{"formula": "Bi2SeS2", "sg": "P3m1", "xc": "r²SCAN+D4", "calculated electronic band gap [eV]": 1.0}
{"formula": "MoCl3", "sg": "Pmmn", "xc": "PBE", "ρ_calc [g/cc]": 2.59, "energy above the convex hull of competing phases [meV atom⁻¹]": -3, "crystal binding energy relative to isolated atoms [eV per atom]": 3.60, "experimental value": "MoCl3 (α, C2/m): density 3.74 g/cm³"}
{"formula": "K3NaBe2F8", "sg": "P-3m1", "xc": "r2SCAN", "E_form [eV per atom]": -3.3}
{"formula": "ordered Zr0.2Ti0.8N", "sg": "R-3m", "xc": "PBE", "E_form [eV per atom]": -1.7}
{"formula": "Cs3RhO3", "sg": "P-1", "xc": "r2SCAN", "energy above the convex hull of competing phases [meV atom⁻¹]": 15}
{"formula": "CuNi2O3", "sg": "I4/mmm", "xc": "r2SCAN", "largest site-resolved magnetic moment [μB]": 1.56, "μ_0M_s [T]": 0.00, "magnitude of the spin polarisation of the Fermi-level density of states [%]": 0.0}
{"formula": "AgMn2O4", "sg": "Imma", "xc": "r²SCAN+U", "calculated electronic band gap [eV]": 0.2}
{"formula": "TlCu3S2", "sg": "C2/m", "xc": "r2SCAN", "cell volume per atom [A^3/atom]": 18}
{"formula": "MnNi4P", "sg": "Pmn21", "xc": "r2SCAN", "E_form [eV per atom]": -0.3}
{"formula": "TlHgF2", "sg": "I4/mmm", "xc": "r2SCAN", "ρ_calc [g/cc]": 9.27, "energy above the convex hull of competing phases [meV atom⁻¹]": 15, "crystal binding energy relative to isolated atoms [eV per atom]": 2.68}
{"formula": "GdAs", "sg": "Fm-3m", "xc": "r2SCAN", "magnetic moment [μB/atom]": 0.0}
{"formula": "BiTeI", "sg": "P3m1", "xc": "HSE06", "calculated electronic band gap [eV]": 1.7, "experimental value": "band gap 0.38 eV (trigonal layered ambient-pressure phase)"}
{"formula": "ZnInGaS4", "sg": "R3m", "xc": "r²SCAN+rVV10", "cell volume per atom [A^3/atom]": 21}
{"formula": "Sc2ICl2", "sg": "C2/m", "xc": "r²SCAN+rVV10", "calculated electronic band gap [eV]": 0.7}
{"formula": "Nb(BF4)F4", "sg": "P2/c", "xc": "r2SCAN", "cell volume per atom [A^3/atom]": 16}
{"formula": "AlRhS3", "sg": "R3c", "xc": "r2SCAN", "calculated minimum direct band gap [eV]": 0.94}